Simulation summary

crystal & space group & experimental value & method & lattice constant a [Å] & lattice constant c [Å] \\
\hline
ReB$_4$ & P6$_3$/mmc, No. 194 & a = 2.93, c = 10.815 Å (hexagonal, puckered boron layers linked by B2 dumbbells, 300 K, synchrotron powder XRD) & rVV10 & 2.946 & 10.875 \\